Computed values

According to MACE-MPA-0 (machine-learned potential), tetragonal Ti2As [P4/nmm, no. 129] (at the lattice parameters of Sc2As) (remark: without LO-TO splitting) has a top optical phonon of 186 cm⁻¹.
At the SevenNet-l3i5 (machine-learned potential) level, orthorhombic Sc3PS2 [Immm, no. 71] (remark: without LO-TO splitting) shows a top optical phonon of 327 cm⁻¹.
At the r2SCAN meta-GGA level, L21 SnCo2Mn (uniaxial [110] strain of +3%, laterally clamped) (remark: without LO-TO splitting) shows a top optical phonon of 248 cm⁻¹.
Measurements on unstrained CeO2 (fluorite, Fm-3m) find a highest zone-centre phonon of 465 cm⁻¹. According to DFT (PBEsol), ceria (CeO2) (biaxially strained by -4.5% in the (110) plane) (remark: without LO-TO splitting) has a top optical phonon of 515 cm⁻¹.